First-principles data

HSE06@PBE gives a nanosheet of ReWNbS<sub>6</sub> an E<sub>vac</sub> − E<sub>VBM</sub> of 5.98 eV.
PET-OMat-S (machine-learned potential) gives trigonal Ge<sub>3</sub>Si<sub>2</sub>C<sub>3</sub> (P3m1) a formation enthalpy of 0.39 eV atom⁻¹.
DFT (PBEsol) predicts that tetragonal InScYN<sub>3</sub> (I4mm) has a theoretical lowest direct bandgap of 0.641 eV.
PW91 gives the (0001) surface of alpha-quartz GeO2 (P3121) (9.6 Å film) an E<sub>vac</sub> − E<sub>VBM</sub> of 8.15 eV.
r2SCAN meta-GGA predicts that L12 Fe<sub>3</sub>Ge(111) surface (d<sub>slab</sub> = 6.3 Å) has a highest spin moment of any atom of 2.813 μB.
DFT (PBE) gives In2GaAlAs3P (Pmm2) a G<sub>VRH</sub> of 33.14 GPa, a modulus of elasticity (Hill average) of 83.67 GPa, a mixing enthalpy with respect to Pmm2 In<sub>2</sub>GaAlAs<sub>4</sub> and Pmm2 In<sub>2</sub>GaAlP<sub>4</sub> of 9.291 meV/atom, a Hill-averaged Poisson ratio of 0.262, an empirically predicted hardness H<sub>V</sub> of 5.005 GPa and a longitudinal wave velocity of the polycrystalline aggregate of 4.675 km s⁻¹.
rVV10 predicts that the neutral W self-interstitial in trigonal Mo<sub>3</sub>WSe<sub>4</sub>Te<sub>4</sub> (P3m1) (36-atom supercell) has a largest atomic shift in the host crystal of 1.467 angstrom.
r2SCAN meta-GGA gives a substitutional Sn impurity at the Sb site in cubic CsSbO<sub>3</sub> (Pm-3m) (doped with 12.5% tin) a lattice constant a of 4.145 angstrom, a ⟨d⟩ from the doped site to its 6 NNs of 2.149 angstrom and a relative change in mean atomic volume of 0.876 %.
DFT (PBE) predicts that the (010) surface of Al3GaP4 (Cm) (9.6 Å film) (remark: doubtful: it includes the strain energy of another functional's geometry) has a specific surface energy of 0.77 J/m².
DFT (PBEsol) predicts that a neutral B vacancy (site 1 of 2) in CrFeB4 (P-6m2) (24-atom cell) has a DOS near E<sub>F</sub> (about ±0.4 eV) of 0.527 states/eV per atom, a spin polarisation near the Fermi level of -1.90 % and a highest spin moment of any atom of 0.528 μB.
HSE06+D3(BJ) predicts that SiGeO4 (C2221) has a theoretical energy gap of 6.43 eV.
DFT (PBE) gives a neutral Mg vacancy in trigonal Zn<sub>3</sub>MgO<sub>4</sub> (P3m1) (in-plane strain: -2% biaxial, plane: (0001), cell size: 32 atoms, μ<sub>i</sub> = μ<sub>i</sub>(pure element)) (remark: doubtful: it includes the strain energy of another functional's geometry) a ΔE<sub>f</sub> of 8.11 eV.
DFT (PBEsol) predicts that tetragonal ZrSiTe(100) surface (P4/nmm) (d<sub>slab</sub> = 9.3 Å) has a mean NN distance of 2.730 angstrom, a z<sub>max</sub> − z<sub>min</sub> of the slab's atomic positions of 7.818 angstrom and a minimum interatomic distance of 2.498 angstrom.
LAK gives a nanosheet of monoclinic SnSSe (C2/m) (number of layers: 3) an electron affinity χ of 5.12 eV.
PET-OMat-S (machine-learned potential) predicts that hexagonal Co<sub>6</sub>NbGe<sub>6</sub>(10-11) surface (P6/mmm) (d<sub>slab</sub> = 11.2 Å) has a specific surface energy of 1.42 J/m².
DFT (PBE) predicts that a neutral Ti vacancy (site 1 of 3) in TaTi3Si4 (Pmmm) (32-atom cell) has an average nearest-neighbor outward relaxation at the defect site of -0.086 angstrom and a largest atomic shift in the host crystal of 0.156 angstrom.
r2SCAN+rVV10 gives cubic Nb<sub>3</sub>Ta(110) surface (Fm-3m) (d<sub>slab</sub> = 9.4 Å) a work function Φ of 4.79 eV.
HSE06 hybrid DFT predicts that rock-salt KCl (Fm-3m) has a theoretical lowest direct bandgap of 6.417 eV. When it is measured, the band gap is 8.7 eV.
PET-OMat-S (machine-learned potential) gives rocksalt ZrN (Fm-3m) a longitudinal wave velocity of the polycrystalline aggregate of 7.557 km s⁻¹, a S-wave velocity of the polycrystalline material of 4.237 km s⁻¹ and a θ<sub>D</sub> from the mean sound velocity of 610.9 K. As measured, it has a Debye temperature of 515 K (calorimetric, heat capacity).
rSCAN gives a neutral Ge vacancy (site 2 of 2) in orthorhombic SnGe<sub>3</sub>O<sub>8</sub> (Immm) (36-site supercell, all Δμ = 0 relative to the elemental phases) (remark: doubtful: it includes the strain energy of another functional's geometry) a ΔE<sub>f</sub> of 12.45 eV.
DFT (PBE) gives hexagonal LiS (P6<sub>3</sub>/mmc) a hole conductivity effective mass (directional harmonic mean) of 0.887 m₀ and a highest Γ-point phonon frequency of the simulation cell of 447.6 cm⁻¹.
PET-OMAD-S+D3(BJ) (machine-learned potential) gives a nanosheet of trigonal Sn<sub>2</sub>GeSe<sub>6</sub> (P-31m) (number of layers: 2) a cleavage energy E<sub>cl</sub> of 0.63 J/m².
DFT (PBEsol) gives trigonal Ga<sub>3</sub>NAs<sub>2</sub> (P3m1) a DOS near E<sub>F</sub> (about ±0.4 eV) of 0.099 states/eV per atom.
GLLB-SC predicts that rhombohedral ZnCdSeTe(11-20) surface (R3m) (d<sub>slab</sub> = 6.4 Å) has a theoretical lowest direct bandgap of 2.797 eV.
DFT (PBE) gives tetragonal InYN<sub>2</sub>(110) surface (P4/mmm) (d<sub>slab</sub> = 7.2 Å) (remark: doubtful: it includes the strain energy of another functional's geometry) a specific surface energy of 0.75 J/m².
r2SCAN meta-GGA gives orthorhombic TiZrGe<sub>2</sub>Si<sub>2</sub> (F222) a lattice constant a of 5.049 angstrom, a length of lattice vector b of 8.673 angstrom, a c of 8.873 angstrom, a density of 5.821 g cm⁻³, a mean NN distance of 2.637 angstrom and a mean Zr–neighbor distance (10 nearest neighbors) of 2.813 angstrom.
DFT-LDA gives monoclinic ZnCu<sub>2</sub>(100) surface (C2/m) (d<sub>slab</sub> = 3.9 Å) a DOS near E<sub>F</sub> (about ±0.2 eV) of 0.326 states/eV per atom.
MACE-MPA-0+D3(BJ) (machine-learned potential) gives a neutral O vacancy (site 2 of 2) in Mg2AlNbO6 (R3) (40-atom cell, from the pure elements) a ΔE<sub>f</sub> of 5.57 eV.
DFT (PBE) predicts that tetragonal ZrCuCsN<sub>2</sub> (P-4m2) has a volume per atom of 20.5 Å³ per atom.
DFT (PBEsol) gives a neutral Ge vacancy (site 1 of 2) in SnGeSiN4 (Pm) (28-atom cell) (remark: doubtful) a theoretical largest spacing between adjacent energy levels near the Fermi level of 0.728 eV.
PET-OMat-S (machine-learned potential) predicts that a substitutional Ge impurity at the Ga site (site 2 of 3) in trigonal AlGaAs<sub>2</sub> (P3m1) (sublattice concentration 1/9) has a substitution energy E<sub>sub</sub> of 1.06 eV.
MACE-MPA-0 (machine-learned potential) gives orthorhombic In<sub>2</sub>YN<sub>3</sub> (Immm) a volume per atom of 13.6 Å³ per atom.